{"formula": "copper chromium disulfide", "sg": "R3m, rhombohedral", "case": "(112̄0) surface plane, film thickness 5.2 Å", "xc": "DFT-LDA", "largest spin moment on one atom [μB]": 3.352}
{"formula": "alpha-Ga2O3", "sg": "R-3c", "case": "(0001) surface, 13.5 Å film", "xc": "GGA-PBEsol", "surface energy [J/m2]": 1.10}
{"formula": "zirconium(IV) selenide", "sg": "Pca2₁, orthorhombic", "case": "Vac_Zr× center, 24-atom supercell", "xc": "GGA-PBEsol", "calculated widest gap near the Fermi level [eV]": 0.366, "calculated gap between filled and empty levels [eV]": 0.000, "expt.": "undoped ZrSe2 (1T, P-3m1): band gap = 1.1 eV"}
{"formula": "Pb₃MgSe₂Te₂", "sg": "R3̄m, rhombohedral", "case": "Pb_Se× center, 32-atom supercell", "xc": "GGA-PBEsol", "mean outward shift of the defect site's first shell of neighbours [Å]": 0.062, "largest shift of a host atom [Å]": 0.259}
{"formula": "Hf2ZrSe5Te", "case": "neutral Te-on-Se antisite (site 3 of 5) in a sheet, 27-atom cell", "xc": "GGA-PBEsol", "remark": "doubtful", "density of states within about 0.4 eV of the Fermi level [states/eV per atom]": 0.164}
{"formula": "iron palladium", "sg": "R3̄m, rhombohedral", "case": "(112̄0) surface plane, film thickness 5.4 Å", "xc": "GGA-PBEsol", "density of states within about 0.2 eV of the Fermi level [states/eV per atom]": 0.869, "spin polarisation near the Fermi level [%]": -74.44, "largest spin moment on one atom [μB]": 3.153}
{"formula": "In₂GaAl₂P₅", "sg": "Cm, monoclinic", "case": "Al_In× center, 30-atom host supercell, chemical potentials taken from the elemental phases", "xc": "PBE+D3(BJ)", "remark": "doubtful: it includes the strain energy of another functional's geometry", "formation energy [eV]": -0.80}
{"formula": "BiSbSe₂Te", "sg": "R3m, rhombohedral", "case": "2D sheet, 1 monolayer", "xc": "HSE06@PBE", "electron affinity [eV]": 4.47}
{"formula": "GeS2", "sg": "Fdd2", "xc": "MACE-MPA-0 (machine-learned potential)", "volume [Å³/atom]": 29.5, "expt.": "volume = 24.82 Å³/atom (diffraction)"}
{"formula": "Bi₂Sb₂Se₃Te₃", "sg": "Cm, monoclinic", "xc": "PBE+D3(BJ)", "lattice constant a [Å]": 7.281, "lattice constant b [Å]": 4.207, "lattice constant c [Å]": 19.62}
{"formula": "BiSb₃SeTe₅", "case": "Vac_Sb× center (site 2 of 3) in a sheet, 20-atom host supercell, chemical potentials taken from the elemental phases", "xc": "DFT-LDA", "remark": "doubtful: it includes the strain energy of another functional's geometry", "formation energy [eV]": 1.94}
{"formula": "In₃Ga₅N₈", "sg": "P3m1, trigonal", "case": "In_Ga× center (site 5 of 5), 48-atom host supercell, chemical potentials taken from the elemental phases", "xc": "PET-OMat-S+D3(BJ) (machine-learned potential)", "formation energy [eV]": 1.04}